r²SCAN gives yttrium disilicate (Y2Si2O7) (P2_1/m) a D_calc of 4.06 g/cm^3, an E_hull (compound itself excluded from the hull) of 6 meV per atom and a cohesive energy per atom of 6.91 eV atom⁻¹. Measurements on Y2Si2O7 (phase not stated) find a density of 4.06 g/cm³.

r²SCAN predicts that MgRhSn2 intermetallic (Cmcm) has a magnetic moment per atom of 0.00 μB/atom.

r²SCAN predicts that Cu2ZnSiTe2S2 (Fmm2) has a G-modulus of 31 GPa and a modulus of elasticity of 80 GPa.

r²SCAN+rVV10 predicts that a (100) slab of zinc scandium sulfide ZnSc2S4 (Fd-3m) (remark: may be polar) has a surface energy γ of 0.95 J/m².

r²SCAN+rVV10 predicts that two-layer pseudowollastonite (calcium metasilicate) has a volume per atom of 13.0 Å³ per atom. As measured, it has a volume of 13.27 Å³/atom (diffraction).

r²SCAN predicts that the gadolinium scandium oxide Gd3ScO6 (Cmc2_1) has a frequency of the lowest Γ-point optical mode of 75 cm-1.

r²SCAN+rVV10 gives LiNbO3-type zinc metagermanate (R3c) a calculated band gap of 2.52 eV.

r²SCAN+U with the gap of HSE06, with independent particles predicts that GdVO4 (I41/amd) has a k (film, λ = 193 nm) of 0.86 and a film RI at 193 nm of 2.35.